Computed values

1. Gd2Pt2O7 (space group Fd-3m): BEEF-vdW average volume per atom 12.8 Å³ per atom
2. TaNi4Bi (space group P4/nmm, tetragonal), (001)-oriented surface, spin polarization neglected: r2SCAN vacuum work function 3.85 eV
3. Ra2InPaO6 (space group Fm-3m, cubic), (100)-oriented surface: r2SCAN surface energy γ 1.01 J/m²
4. Al5As3S3 (space group Pna21), (210) surface: r2SCAN+rVV10 surface energy γ 0.79 J/m²
5. CuAu2V3O12 (space group C2/c, monoclinic): r2SCAN+U modulus of rigidity 14 GPa, E 34 GPa
6. MgCdZn2S4 (space group Pmm2, orthorhombic): r2SCAN heat of formation -1.09 eV atom⁻¹
7. BaNdFeO4 (space group Pnma, orthorhombic): r2SCAN+U density 6.56 g/cc, formation energy with respect to competing phases -15 meV per atom
8. V17SiO45 (space group Cm, monoclinic): r2SCAN+U K_0 66 GPa
9. Ca2NiIrO6 (space group P21/c, monoclinic): r2SCAN+U maximum local magnetic moment 1.66 μB, saturation magnetization 0.00 T, energy of the lowest non-ferromagnetic order relative to the ferromagnetic state -50 meV per magnetic atom
10. Rh4SnBi4Sb3 (space group P1, triclinic): r2SCAN+rVV10 modulus of rigidity 43 GPa, E 113 GPa
11. YHf2N3 (space group P-3m1, trigonal): r2SCAN modulus of rigidity 170 GPa, E 412 GPa
12. MgRuSb (space group F-43m, cubic): r2SCAN K_0 111 GPa
13. CaSc2O4 (space group Pnma), (001) surface: r2SCAN+rVV10 E_vac − E_VBM 6.01 eV
14. K19BaO(CN2)8F3 (space group Cm, monoclinic): r2SCAN+rVV10 calculated band gap 3.60 eV
15. NaZr2N3 (space group I4/mmm), (100) surface: r2SCAN surface energy γ 1.14 J/m²
16. BaCa7N4 (space group P21/m, monoclinic): LDA modulus of rigidity 23 GPa, E 59 GPa
17. KPt2AgAu2 (space group Cmmm): r2SCAN average volume per atom 20.6 Å³ per atom
18. diiron phosphide (space group R-3m, rhombohedral): r2SCAN average volume per atom 12.8 Å³ per atom [experimental value: Fe2P (P-62m): volume 11.46 Å³/atom (295 K, diffraction)]
19. cubic niobium nitride, (100)-oriented surface: r2SCAN surface energy γ 1.22 J/m²
20. Na2SiO3 (space group Cmc21): r2SCAN density 2.65 g/cc, cohesive energy 5.11 eV atom⁻¹ [experimental value: density 2.614 g/cm³]
21. Ti4WC5 (space group I4/m, tetragonal), copper dissolved at low concentration: r2SCAN dilute heat of solution of Cu 2.78 eV, heat of solution of copper at its solubility limit 2.78 eV, Cu-induced volume change per dopant atom 9.5 Å³, ΔH_sol(saturation) − ΔH_sol(elemental reference) 0.00 eV
22. zircon thorium germanate, point defect V_{O}^×, O-rich growth conditions: r2SCAN formation energy E_f 4.19 eV
23. ZnGaAsTe (space group P-3m1, trigonal): r2SCAN+rVV10 magnetic moment per atom 0.00 Bohr magnetons per atom
24. tetragonal perovskite potassium niobate, (211)-oriented surface: r2SCAN surface energy γ 0.93 J/m²
25. NbMnSi (space group P-62m, hexagonal): r2SCAN K_0 158 GPa
26. Ra2Ba2CuAsS3 (space group P63/mmc, hexagonal): r2SCAN density 5.60 g/cc, formation energy with respect to competing phases 20 meV per atom, cohesive energy 4.34 eV atom⁻¹
27. CsSc5Al2Hf2N10 (space group P-3m1, trigonal): HSE06 calculated E_g (direct) 0.90 eV
28. RbCu2TaS4 (space group C2/m), (001) surface: r2SCAN surface energy γ 0.18 J/m²
29. Co2ZnGa4Ge (space group P2): r2SCAN+rVV10 average volume per atom 15.0 Å³ per atom
30. Zn2PCl (space group Pna21): HSE06 magnetic moment per atom 0.00 Bohr magnetons per atom
31. Ag3Si8H8I3 (space group P321, trigonal): r2SCAN magnetic moment per atom 0.00 Bohr magnetons per atom
32. CsY2CuTeSe3 (space group Cmcm, orthorhombic): r2SCAN+rVV10 magnetic moment per atom 0.00 Bohr magnetons per atom